monoclinic KClO3 (P21/m): theory against experiment

Volume: lab: 17.05 Å³/atom (diffraction) | calculated: DFT (r2SCAN) 17.01 Å³/atom; BEEF-vdW 19.04 Å³/atom; DFT (PBEsol) 17.25 Å³/atom; DFT (PBE) 18.92 Å³/atom; PET-MAD (a learned potential that was trained on r2SCAN), at its own relaxed structure and not DFT's 17.1 Å³/atom; PET-MAD-S 1.6+D3(BJ) (machine-learned potential) 16.59 Å³/atom; rev-vdW-DF2 17.12 Å³/atom; r2SCAN+D3 16.51 Å³/atom; r2SCANh 16.96 Å³/atom; HSE06+D3 16.75 Å³/atom; B3LYP 18.72 Å³/atom; DFT-LDA 15.57 Å³/atom; rVV10 16.83 Å³/atom; PBE0 18.15 Å³/atom
Highest zone-center phonon (calculated without LO-TO splitting): lab: 982 cm⁻¹ (Raman) | calculated: DFT (r2SCAN) 988 cm⁻¹; DFT (PBEsol) 935.9 cm⁻¹; r2SCAN+D4 991.7 cm⁻¹; hybrid DFT (HSE06) 1035 cm⁻¹; RPBE 929.2 cm⁻¹
Static dielectric constant: lab: 5.1 (293 K); 5.05 (291 K, at 63 MHz, powder value converted to compact solid, high-frequency powder measurement) | calculated: RPBE 6.85; hybrid DFT (HSE06) 5.2; r2SCAN+D4 4.428; DFT (PBEsol) 5.102
Formation energy: lab: -397.7 kJ/mol, or -0.8244 eV/atom (formation enthalpy, 298.15 K, National Bureau of Standards evaluation of thermochemical measurements); -93.5 kcal/mol, or -0.811 eV/atom (formation enthalpy, 298 K); -93.5 kcal/mol, or -0.8109 eV/atom (formation enthalpy, monoclinic, 298 K); -397.73 kJ/mol, or -0.82444 eV/atom (formation enthalpy, 298.15 K) | calculated: MS2 -0.704 eV/atom; vdW-DF3-opt2 -0.867 eV/atom; hybrid DFT (HSE06) -0.695 eV/atom; DFT (PBE) -0.734 eV/atom; BEEF-vdW -0.748 eV/atom; DFT-LDA -0.998 eV/atom; PBE0 -0.699 eV/atom; PET-OMATPES (a learned potential that was trained on r2SCAN), at its own relaxed structure and not DFT's -0.804 eV/atom; the RPA on formation and cohesion (on PBEsol's orbitals) -0.71 eV/atom; revPBE -0.612 eV/atom; PBE+D3 -0.824 eV/atom; BLYP -0.65 eV/atom; DFT (r2SCAN) -0.807 eV/atom; DFT (PBEsol) -0.853 eV/atom
Density: lab: 2.32 g/cm³ (monoclinic, specific gravity); 2.326 g/cm³ (312 K); 2.3 g/cm³ (293 K, printed as specific gravity); 2.338 g/cm³ (monoclinic) | calculated: hybrid DFT (HSE06) 2.24 g/cm³; DFT (r2SCAN) 2.39 g/cm³; DFT (PBE) 2.15 g/cm³; DFT (PBEsol) 2.359 g/cm³; vdW-DF3-opt2 2.43 g/cm³; HSE06+D3 2.43 g/cm³; vdW-DF-cx 2.32 g/cm³; r2SCAN+rVV10 2.5 g/cm³
Band gap: lab: 8.0 eV (reflection and photoemission yield spectra) | calculated: DD-r2SCANH 10.09 eV; PBE0 8.14 eV; vdW-DF2 4.54 eV; vdW-DF-cx 5.43 eV; HSE06+D3 7.29 eV; TPSS 5.72 eV; DFT (r2SCAN) 5.98 eV; RPBE 5.53 eV; DFT (PBE) 5.46 eV; r2SCAN+D4 5.92 eV; hybrid DFT (HSE06) 7.18 eV; mBJ 7.30 eV; DFT-LDA 5.25 eV; DFT (PBEsol) 5.43 eV